{"compound": "BaAg2InSe4", "space_group": "I-42m", "system": "neutral In vacancy, 32-atom cell", "method": "optB88-vdW", "density of states within about 0.4 eV of the Fermi energy [states/eV per atom]": 0.418}
{"compound": "Cu4MnTe4", "space_group": "I-42m, #121", "method": "DFT-PBEsol", "density of states within about 0.4 eV of the Fermi energy [states/eV per atom]": 0.428, "spin polarisation near the Fermi level [%]": 36.32, "largest single-site spin moment (m_max) [Bohr magnetons]": 3.447}
{"compound": "Nb5Ru6Pt", "space_group": "C2/m, #12", "system": "Ta dopant on a Nb site (Ta_Nb) (site 3 of 3), 1 out of 10", "method": "vdW-DF-C09", "density of states within about 0.4 eV of the Fermi energy [states/eV per atom]": 0.764}
{"compound": "Sc6ZrSe8", "space_group": "I4/mmm, #139", "method": "SCAN", "density of states within about 0.4 eV of the Fermi energy [states/eV per atom]": 0.564}
{"compound": "W2Ir9Pd", "space_group": "P4/mmm", "method": "HISS", "density of states within about 0.4 eV of the Fermi energy [states/eV per atom]": 0.396}
{"compound": "ordered LaP0.5As0.5", "space_group": "P4/mmm, #123", "system": "neutral As vacancy (V_As), supercell of 32 atoms", "method": "vdW-DF2", "density of states within about 0.4 eV of the Fermi energy [states/eV per atom]": 0.287}
{"compound": "LaIn2S4", "space_group": "Cmmm", "method": "AM05", "density of states within about 0.4 eV of the Fermi energy [states/eV per atom]": 0.162}
{"compound": "Zr2TiMo3N6", "space_group": "P312, #149", "system": "neutral Zr-on-Mo antisite (Zr_Mo) (site 1 of 3), supercell of 36 atoms", "method": "HISS", "density of states within about 0.4 eV of the Fermi energy [states/eV per atom]": 0.214}
{"compound": "TaRuPd2", "space_group": "P4/mmm, #123", "system": "Nb dopant on a Ta site (Nb_Ta), 1 out of 8", "method": "optB88-vdW", "density of states within about 0.4 eV of the Fermi energy [states/eV per atom]": 0.679}
{"compound": "Sc3RuAl2", "space_group": "P4/mmm, #123", "system": "neutral Sc-on-Al antisite (Sc_Al), supercell of 24 atoms", "method": "TM", "density of states within about 0.4 eV of the Fermi energy [states/eV per atom]": 0.573}
{"compound": "Sr4Pd5Zn3", "space_group": "P-6m2", "method": "r²SCAN+SOC", "density of states within about 0.4 eV of the Fermi energy [states/eV per atom]": 0.365}
{"compound": "CaYAgAl", "space_group": "F-43m, #216", "method": "DFT (r2SCAN)", "density of states within about 0.4 eV of the Fermi energy [states/eV per atom]": 0.518}
{"compound": "HfSTe", "system": "Br dopant on a S site (Br_S) in a sheet, dopant: Br, 25%", "method": "DFT (r2SCAN)", "density of states within about 0.4 eV of the Fermi energy [states/eV per atom]": 0.351}
{"compound": "Fe3Si", "space_group": "Fm-3m", "method": "WC", "density of states within about 0.4 eV of the Fermi energy [states/eV per atom]": 0.938, "spin polarisation near the Fermi level [%]": 25.68, "largest single-site spin moment (m_max) [Bohr magnetons]": 2.367, "experimental value": "ordered moment 1.35 μB (DO3 ordered, for Fe, polarized neutron diffraction)"}
{"compound": "AuAgSb", "space_group": "F-43m, #216", "system": "neutral Sb vacancy (V_Sb), supercell of 24 atoms", "method": "DFT-PBEsol", "density of states within about 0.4 eV of the Fermi energy [states/eV per atom]": 0.352}
{"compound": "Ba2TiNbO6", "space_group": "Fm-3m, #225", "method": "hybrid DFT (HSE06)", "density of states within about 0.4 eV of the Fermi energy [states/eV per atom]": 0.197}
{"compound": "SrMg6Al2", "space_group": "P4/mmm, #123", "method": "HISS", "density of states within about 0.4 eV of the Fermi energy [states/eV per atom]": 0.369}
{"compound": "Sr2SnSb2", "space_group": "P4/mbm", "system": "neutral Sb-on-Sn antisite, 30-atom cell", "method": "hybrid DFT (HSE06)", "density of states within about 0.4 eV of the Fermi energy [states/eV per atom]": 0.462}
{"compound": "Ba3Fe2BiO9", "space_group": "P-3m1, #164", "system": "neutral Ba vacancy (V_Ba) (site 1 of 2), supercell of 30 atoms", "method": "DFT-PBEsol", "density of states within about 0.4 eV of the Fermi energy [states/eV per atom]": 0.232, "spin polarisation near the Fermi level [%]": -29.11, "total magnetic moment per cell [Bohr magnetons]": 12.17, "largest single-site spin moment (m_max) [Bohr magnetons]": 2.307}
{"compound": "ordered Ag2Te0.5Se2.5", "space_group": "I4/m, #87", "system": "Bi dopant on a Se site (Bi_Se) (next to 5 Ag and 1 Te), 1 out of 15", "method": "DFT (LDA)", "density of states within about 0.4 eV of the Fermi energy [states/eV per atom]": 0.430}
{"compound": "Ag5In3", "space_group": "Cmmm, #65", "method": "DFT-PBEsol", "density of states within about 0.4 eV of the Fermi energy [states/eV per atom]": 0.307}
{"compound": "Pd8PtTe6", "space_group": "Cm, #8", "system": "small pair separation", "method": "HISS", "density of states within about 0.4 eV of the Fermi energy [states/eV per atom]": 0.413}
{"compound": "Co3Ag3Cu", "space_group": "R3m", "system": "Au substituting for Ag (site 2 of 3), 16.7% Au", "method": "DFT-PBEsol", "density of states within about 0.4 eV of the Fermi energy [states/eV per atom]": 0.796, "spin polarisation near the Fermi level [%]": -61.99, "total magnetic moment per cell [Bohr magnetons]": 10.12, "largest single-site spin moment (m_max) [Bohr magnetons]": 1.770}
{"compound": "Ta5VFeIr", "space_group": "Pmm2, #25", "method": "hybrid DFT (HSE06)", "density of states within about 0.4 eV of the Fermi energy [states/eV per atom]": 0.418, "ΔH_mix relative to V6FeIr (Pm-3) and Ta6FeIr (Pm-3) [meV atom⁻¹]": 31.50}
{"compound": "Zr6BiSb", "space_group": "Pm-3, #200", "system": "neutral Bi-on-Sb antisite (Bi_Sb), supercell of 32 atoms", "method": "DFT-PBEsol", "density of states within about 0.4 eV of the Fermi energy [states/eV per atom]": 1.306}
{"compound": "Nb3WSeTe7", "space_group": "Cm, #8", "method": "HSEsol", "density of states within about 0.4 eV of the Fermi energy [states/eV per atom]": 0.514}
{"compound": "Nb", "space_group": "Im-3m, #229", "system": "substitutional Pt atom (Pt_Nb), 1 out of 32", "method": "WC", "density of states within about 0.4 eV of the Fermi energy [states/eV per atom]": 1.307}
{"compound": "ScZrIn", "space_group": "P6_3/mmc, #194", "system": "Pb dopant on an In site (Pb_In), 1 out of 12", "method": "hybrid DFT (HSE06)", "remark": "doubtful: the cells may differ in a second way, such as a distortion that only some of them made, so their differences needn't come from the stated change", "density of states within about 0.4 eV of the Fermi energy [states/eV per atom]": 0.804}
{"compound": "LaRh6Ge4", "space_group": "P-6m2, #187", "system": "neutral interstitial N (N_i), supercell of 33 atoms", "method": "hybrid DFT (HSE06)", "density of states within about 0.4 eV of the Fermi energy [states/eV per atom]": 0.293}
{"compound": "La4Pt4MgIn", "space_group": "P4/m, #83", "method": "hybrid DFT (HSE06)", "density of states within about 0.4 eV of the Fermi energy [states/eV per atom]": 0.545}
{"compound": "Pd2Te3", "space_group": "R-3, #148", "system": "neutral Pd vacancy (V_Pd) (8-fold site), supercell of 40 atoms", "method": "rev-vdW-DF2", "density of states within about 0.4 eV of the Fermi energy [states/eV per atom]": 0.519}
{"compound": "CsCl-type RhIn", "space_group": "Pm-3m", "system": "Si substituting for In, 1 in 16", "method": "DFT-PBEsol", "density of states within about 0.4 eV of the Fermi energy [states/eV per atom]": 0.532}